Q: What does DFT (r2SCAN) give for the (41-50) surface of Li6Mg (R-3)?
A: The surface energy σ is 0.58 J m-2.

Q: What does DFT (r2SCAN) give for BBiO₃ (P2₁/c)?
A: The net magnetic moment μ is 0.00 μ_B/atom.

Task: estimate the DFT (r2SCAN) result for calcite-type GaBO3 (R-3c).
Answer: atomic volume 8.6 Å^3/atom
In experiments on it, the volume is 8.53 Å³/atom (100 K, diffraction).

Task: estimate the DFT (r2SCAN) result for O₅Y₂Zr (Pnma).
Answer: bulk modulus B 159 GPa

Task: estimate the Boltzmann equation in r²SCAN+rVV10 result for AlH₅Mg (C222₁).
Answer: fractional contribution of intermode tunnelling to κ_ph at T = 300 K from the phonon Boltzmann equation in r2SCAN 1.11 %, κ_L,max/κ_L,min at 300 K (r2SCAN, BTE) 1.55, κ_lat along the lowest-conductivity axis (T = 300 K, BTE, r²SCAN) 14.30 W/m-K, r2SCAN Boltzmann-equation mean phonon linewidth relative to frequency at 300 K 1.09 % and average lattice thermal conductivity at 300 K (r2SCAN+rVV10) 17.06 W/m-K

Task: estimate the DFT (r2SCAN) result for the (210) facet of PdScSi (Pnma).
Answer: surface energy σ 1.57 J m-2

Task: estimate the Boltzmann equation in r²SCAN result for AsInTeZn (R3m).
Answer: fractional contribution of intermode tunnelling to κ_ph at T = 300 K from the phonon Boltzmann equation in r2SCAN 0.57 %, κ_L,max/κ_L,min at 300 K (r2SCAN, BTE) 1.24, κ_lat along the lowest-conductivity axis (T = 300 K, BTE, r²SCAN) 10.14 W/m-K, r2SCAN Boltzmann-equation mean phonon linewidth relative to frequency at 300 K 1.53 % and orientation-averaged phonon thermal conductivity at 300 K from r²SCAN Boltzmann transport calculations 11.77 W/m-K

Task: estimate the DFT (r2SCAN) result for Cu₂HgLa₂ (Cmmm).
Answer: net magnetic moment μ 0.00 μ_B/atom

Task: estimate the r²SCAN+U result for CaO₆V₄ (P2₁/m).
Answer: mass density 4.90 g cm⁻³ and energy relative to the most stable decomposition products 17 meV/atom

Q: What does DFT (r2SCAN) give for CaCu₆Ge₂ (P4/mmm)?
A: The width of the photon-energy interval showing hyperbolic behaviour is 0.00 eV, the C*_ab is 4, the lightness L* is 80.9, the colour coordinate a* is 2, the b* is 3 and the lowest plasma energy ħω_p over all polarisations is 5.13 eV.

Q: What does Meep, on r²SCAN+rVV10 give for PbSi₃Te₄ (Pm3̄m)?
A: The wire-grid polarizer extinction ratio at 248 nm is 7.7 dB and the pass-axis transmittance of the wire grid at 248 nm is 36 %.

Task: estimate the r²SCAN+rVV10 result for ZrTe4 (P21/m) (temperature: 300).
Answer: κ_L along c at 300 K (r2SCAN-BTE) 1.34 W/m-K